Calculated properties

| compound | space group | system | theory | remark | result | measured |
|---|---|---|---|---|---|---|
| titanium monoxide (TiO) | - | thin film exposing the (10$\bar{1}$1) face, ≈7 Å thick, O → S substitution at the outermost O sites | LDA | - | work function 4.46 eV | - |
| RuCuAl$_{2}$ | No. 123 | - | LDA | - | density of states within about 0.4 eV of the Fermi level 0.384 states/eV per atom | - |
| Nb$_{2}$WMoS$_{8}$ | No. 8 | - | vdW-DF2 | doubtful: it includes the strain energy of another functional's geometry | formation energy -0.97 eV/atom | - |
| alumotantite (aluminum tantalate) | - | Cl substitutional on O (Cl$_\text{O}$) (next to 1 Al and 2 Ta), 3.12% Cl-doped | r2SCAN | - | lattice constant a 4.518 Å; lattice constant b 11.31 Å; lattice constant c 4.808 Å; mean distance from the doped site to its 3 nearest neighbours 2.342 Å; change in volume per atom 2.091 % | - |
| MgCd$_{2}$Zn$_{3}$O$_{6}$ | No. 8 | - | r2SCAN | - | lattice constant a 12.38 Å; lattice constant b 3.339 Å; lattice constant c 7.937 Å | - |
| LiCo2S2O2 | Cm | P substituting for O (site 2 of 3), 25% P | PBEsol | - | density of states within about 0.4 eV of the Fermi level 0.530 states/eV per atom; spin polarisation near the Fermi level -8.15 %; net spin moment of the cell 0.747 μB; largest spin moment on one atom 0.342 μB | - |
| TiRh | R-3m | - | AM05 | - | density of states within about 0.2 eV of the Fermi level 1.002 states/eV per atom; mean Fermi velocity 4.195 10⁵ m/s | - |
| TiNiSi | F-43m | (110) surface, 3.9 Å film | PBE | - | surface energy 2.19 J/m2 | - |
| Rb$_{2}$Mg$_{2}$Br$_{3}$I$_{3}$ | No. 187 | - | PBEsol | - | highest zone-centre vibration of the computed cell 305.8 cm⁻¹ | - |
| BAl$_{2}$As$_{2}$Sb (100) surface | No. 44 | 7.8 Å slab | PBEsol | - | electron affinity 4.58 eV | - |
| lithium thiogallate (LiGaS$_{2}$) | No. 33 | - | HSE06@PBE | - | calculated smallest direct gap 4.075 eV | band gap 4.15 eV (orthorhombic Pna21, single crystal, optical absorption) |
| MgZnSe$_{2}$ | No. 156 | - | HSE06 | - | calculated smallest direct gap 2.785 eV | - |
| NbZrO4 | P-4m2 | - | PBEsol | doubtful | density of states within about 0.4 eV of the Fermi level 0.502 states/eV per atom | - |
| Sn3SiGe5C9 | P31m | Bi substituting for Sn, 1 in 6 | PW91 | doubtful: the moment doesn't fit the electron count, so bands are partly filled on this k-mesh | net spin moment of the cell 0.615 μB; largest spin moment on one atom 0.134 μB | - |
| shandite Rh$_{3}$Sn$_{2}$S$_{2}$ | - | Bi substitutional on S (Bi$_\text{S}$), sublattice concentration 1/8 | PBEsol | - | substitution energy 1.77 eV | - |
| CdBiS$_{2}$Br | No. 12 | - | revPBE | - | calculated smallest direct gap 1.725 eV | - |
| TiWAl$_{2}$Sn$_{2}$ | No. 9 | - | WC | - | density of states within about 0.4 eV of the Fermi level 0.544 states/eV per atom | - |
| CoAuSi$_{2}$ | No. 31 | neutral Si vacancy (V$_\text{Si}$) (site 2 of 2), 32-atom simulation cell | PBEsol | - | density of states within about 0.4 eV of the Fermi level 0.354 states/eV per atom | - |
| MgCdZnO$_{3}$ | No. 11 | - | r2SCAN | - | formation energy -1.89 eV/atom | - |
| Hf2TiS3Se3 | Cm | sheet, 2 layers | HSEsol | - | electron affinity 5.22 eV | - |
| GaZnAlO$_{4}$ | No. 160 | neutral antisite Ga on the Zn sublattice (Ga$_\text{Zn}$), 28-atom cell, μ$_{i}$ = μ$_{i}$(pure element) | PBE | doubtful: it includes the strain energy of another functional's geometry | formation energy 0.57 eV | - |
| Ti$_{2}$CN (11$\bar{2}$0) surface | No. 166 | 4.5 Å slab | PBEsol | - | density of states within about 0.2 eV of the Fermi level 0.421 states/eV per atom | - |
| LiAsSe2 | Cc | (010) surface, 10.8 Å film | r2SCAN+D3(BJ) | - | ionization energy 5.36 eV | - |
| rutile-type molybdenum dioxide (001) surface | - | 4.0 Å slab | PBEsol | doubtful | work function 3.45 eV | MoO2 (P21/c): work function 5.9 eV (photoemission spectroscopy) |
| HfBiZn (110) surface | No. 123 | 6.8 Å slab | PBEsol | - | mean distance to the nearest neighbour 2.758 Å; distance between the film's outermost nuclei 6.569 Å; shortest distance between two atoms 2.585 Å | - |
| ScGe$_{2}$SbS$_{5}$ | No. 156 | two-dimensional crystal, 1-layer slab | optB88-vdW | - | mean electron effective mass 1.10 m_e | - |
| β-pentalithium aluminate (010) surface | - | 9.6 Å slab | WC | doubtful: it includes the strain energy of another functional's geometry | surface energy 1.04 J/m2 | - |
| rutile germanium dioxide (001) surface | - | 7.2 Å slab | PBE0@PBE | - | ionization energy 8.83 eV | - |
| Ba$_{5}$SrPbSnO$_{2}$ | No. 123 | - | LDA | - | density 6.266 g/cm³; mean distance to the nearest neighbour 2.841 Å; lattice constant a 5.351 Å; lattice constant c 10.48 Å; mean distance from Sr to its 2 nearest neighbours 2.488 Å; mean distance from Ba to its 2 nearest neighbours 2.691 Å | - |
| Nb$_{2}$Mo$_{2}$Ge$_{3}$Si$_{5}$ | No. 38 | - | LDA | - | density of states within about 0.4 eV of the Fermi level 0.305 states/eV per atom | - |
| W$_{4}$Se$_{5}$Te$_{3}$ | No. 156 | neutral antisite Se on the W sublattice (Se$_\text{W}$) (site 2 of 4), 36-atom simulation cell | PBE+D3(BJ) | - | mean outward shift of the defect site's first shell of neighbours 0.171 Å; largest shift of a host atom 0.337 Å | - |
| AlInP2 | Cm | - | LAK | - | calculated band gap 2.42 eV | Al0.5In0.5P (alloy, F-43m): smallest direct gap 2.61 eV (film, 6e+17 carriers per cm³, p-type cladding layer in laser structure, photoreflectance) |